Within DFT (r2SCAN), a Si dopant on a Sn site (SiSn) (site 5 of 5) in ordered Sn0.3125Ge0.6875 [Pm] (1 in 10) is found to have a computed HOMO-LUMO gap of 0.000 eV.
Within DFT (LDA), a (1 0 0) slab of ZrNi2Si2 [I4/mmm] (11.2 Å film) is found to have a work function Φ of 4.81 eV.
A neutral B interstitial in ZrCuAl [P-6m2] (36-atom cell) was studied in DFT-PBEsol, where its density of states within about 0.4 eV of the Fermi energy equals 0.581 states/eV per atom.
RbGeF2Cl [P21/m] was studied in PET-MAD-S 1.6 (machine-learned potential), where its average volume per atom equals 24.1 Å³/atom.
A Ga dopant on a Pt site (GaPt) (next to 6 S) in ordered SnPtS2.5Se1.5 [P3m1] (1 in 6) was studied in HSE06+D3(BJ), where its computed widest band gap in the vicinity of the Fermi level equals 0.580 eV and its computed HOMO-LUMO gap equals 0.000 eV.
Within DFT (r2SCAN), the (11-20) surface of Ti4RuAlN2 [P-6m2] (7.3 Å film) is found to have an E_surf of 2.44 J m-2.
The (10-10) surface of Y3PtAu2In3 [P-62m] (19.9 Å film) was studied in r2SCAN+SOC, where its work function Φ equals 3.53 eV.
In experiments on Sn3O4 (P21/c), the band gap is 2.61 eV (nanostructure, diffuse reflectance). Within HSE06+D3, an atomically thin sheet of Sn3O4 (tritin tetroxide) [P21/c] (1 layer) is found to have a computed E_gap of 3.73 eV.
Within DFT (r2SCAN), a S dopant on a N site (SN) (site 2 of 2) in TaCrN [P31m] (1 in 9) is found to have a density of states within about 0.4 eV of the Fermi energy of 0.653 states/eV per atom.
A neutral native Si interstitial (Si_{i}) in Ti5GeSi2 [Ama2] (32-atom cell) was studied in DFT-PBEsol, where its density of states within about 0.4 eV of the Fermi energy equals 0.679 states/eV per atom.
A Sr dopant on a K site (SrK) in CsK2ScP2O8 [P-3m1] (1 in 4) was studied in rev-vdW-DF2, where its largest local spin magnetic moment μ_spin equals 0.503 μ_B.
Within mBEEF, a Ta dopant on a Ge site (TaGe) in beta-molybdenum digermanide (1 in 18) (remark: doubtful: it includes the strain energy of another functional's geometry) is found to have a substitution energy E_sub of 1.43 eV.
ordered Hf0.5Zr0.5S2 [C2/c] was studied in HSE06+D3(BJ), where its computed widest band gap in the vicinity of the Fermi level equals 1.735 eV and its computed HOMO-LUMO gap equals 1.735 eV.
A (0 0 1) slab of CrRu3 [Pmmn] (9.2 Å film) was studied in r2SCAN+rVV10, where its density of states within about 0.2 eV of the Fermi energy equals 0.930 states/eV per atom.
A (11-20) slab of SrIr2CuGa4 [R-3m] (8.5 Å film) was studied in DFT-PBEsol, where its work function Φ equals 4.11 eV.
Within r2SCAN+D3(BJ), a (0 1 0) slab of Ba2Ag2Sn [C2/c] (12.6 Å film) (remark: doubtful) is found to have a work function Φ of 2.70 eV.